At the DFT-LDA level, V3S2 in R32 shows an average volume per atom of 13.6 A^3/atom.

At the GGA-PBEsol level, In3Sb2As in P3m1 shows an average volume per atom of 32.4 A^3/atom.

According to PET-OMAD-S (machine-learned potential), NiAs-type AuSn (biaxial ε_∥ = +1%, (11-20) plane) has an average volume per atom of 22.7 A^3/atom. When unstrained AuSn (P63/mmc) is measured, the volume is 22.35 Å³/atom (diffraction).

According to PET-OMAD-S (machine-learned potential), ScYAlN3 in P3m1 has an average volume per atom of 11.2 A^3/atom.

According to r²SCAN, WNbAlC in P-6m2 has an average volume per atom of 13.8 A^3/atom.

According to PET-OMAD-S (machine-learned potential), Cu3SbSe4 in P-43m has an average volume per atom of 20.0 A^3/atom. Measurements on Cu3SbSe4 (I-42m) find a volume of 22.59 Å³/atom (diffraction).

According to WC, villiaumite (sodium fluoride) (biaxial ε_∥ = +1%, (001) plane) has an average volume per atom of 12.7 A^3/atom. Experiment gives unstrained NaF (Fm-3m) a volume of 12.49 Å³/atom (341 K, diffraction).

According to GFN1-xTB (tight binding), gallium arsenide has an average volume per atom of 24.1 A^3/atom. In experiments on it, the volume is 22.59 Å³/atom (diffraction).